Calculated properties

HSE gives IrCu2Al4 in Cmmm (at 3 GPa) an electronic density of states near the Fermi level (within about 0.2 eV) of 0.192 states/eV per atom. r²SCAN predicts that Sr4PbSnS6 in C2/m has a strong-absorption onset (α = 10 μm⁻¹) of 2.167 eV, a real refractive index (193 nm) of 1.456 and an extinction coefficient at 193 nm of 1.262. GGA-PBEsol gives scheelite scandium vanadate (+0.5% biaxial strain in the (001) plane) a volume of 10.3 Å3/atom. Measurements on unstrained ScVO4 (I41/amd) find a volume of 11.79 Å³/atom (296 K, diffraction). PBEsol+SOC predicts that CsErS2 in R-3m has a max. atomic spin moment ms of 2.601 Bohr magnetons and a max. abs. orbital moment on a single atom of 3.148 Bohr magnetons. r²SCAN predicts that A15 Mo3Al (+1% uniaxial strain along [111]) has a volume of 15.2 Å3/atom. r²SCAN gives Fe2Ni9As in P4/mmm a net magnetization of 0.98 Bohr magnetons per atom. GGA-PBEsol gives Ta2SnO6 in C2/m (-0.8% biaxial strain in the (001) plane) an average electron effective mass of 0.90 m0. GGA-PBEsol predicts that Fe2CoPdNi4 in P4/mmm has a calculated Eg of 0.00 eV. EAM (force field) gives TaPt3 in Pm-3m (-2% biaxial strain in the (110) plane) a volume of 15.8 Å3/atom. In experiments on unstrained TaPt3 (Pmmn), the volume is 15.39 Å³/atom (diffraction). SCAN gives Ba10N4SeS3 in P1 (remark: doubtful: it includes the strain energy of another functional's geometry) a heat of formation of -1.35 eV/atom. GGA-PBEsol gives LaNiNb2O7Cl in P4/mmm (remark: doubtful) a heat of formation of -2.51 eV/atom. GW (G0W0@PBEsol) gives InGaTeS in Pm (Pm order with 100% unlike pairs) a calculated Eg of 0.91 eV.